According to SevenNet-l3i5 (machine-learned potential), Cd2InGa3O8 [R-3m] has a volume of 12.5 Å³ per atom. According to GGA-PBEsol, AlInGa6P4As4 [P1] has a volume of 22.0 Å³ per atom. At the PET-MAD-S 1.6 (machine-learned potential) level, D019 yttrium trialuminide [#194] shows a volume of 19.6 Å³ per atom. According to SevenNet-0 (machine-learned potential), rutile VO2 [P42/mnm] (remark: doubtful: it relaxed to a cell whose proportions differ from the given one's by over 8%) has a volume of 10.3 Å³ per atom. In the lab, VO2 (P42/mnm) shows a volume of 9.77 Å³/atom (diffraction). According to GGA-PBE, orthorhombic As1 In3 P1 Sb1 [#44] has a volume of 30.7 Å³ per atom. According to PET-MAD-S 1.6 (machine-learned potential), matlockite-type BaFCl [#129] has a volume of 23.5 Å³ per atom. Experimentally, it has a volume of 23.56 Å³/atom (diffraction). According to MACE-MPA-0 (machine-learned potential), rhombohedral Mg2 S1 Se1 [#166] has a volume of 19.2 Å³ per atom. At the PET-OMAD-S (machine-learned potential) level, hexagonal Mg7 Zn1 [#187] shows a volume of 21.0 Å³ per atom. According to GGA-PBEsol, Hf2PtNiSn2 [R3m] has a volume of 19.6 Å³ per atom. At the GGA-PBEsol level, monoclinic Al3 As6 Ga1 In2 [#8] shows a volume of 24.5 Å³ per atom. At the GGA-PBE level, Al5Sb3PAs [P1] shows a volume of 26.7 Å³ per atom. At the SevenNet-l3i5 (machine-learned potential) level, cotunnite-type ZrO2 [Pnma] shows a volume of 10.5 Å³ per atom. Experimentally, ZrO2 (P21/c) has a volume of 11.70 Å³/atom (diffraction). According to GGA-PBE, tetragonal B1 In1 P2 [#115] has a volume of 18.1 Å³ per atom. At the DFT-LDA level, Si (silicon) shows a volume of 19.6 Å³ per atom. As measured, it has a volume of 20.02 Å³/atom (298 K, diffraction). At the GGA-PBEsol level, orthorhombic Ba2 O6 Sn1 Ti1 [#38] shows a volume of 13.5 Å³ per atom. According to PET-OMat-S (machine-learned potential), tetragonal O6 Sr2 Ti1 V1 [#123] has a volume of 12.1 Å³ per atom.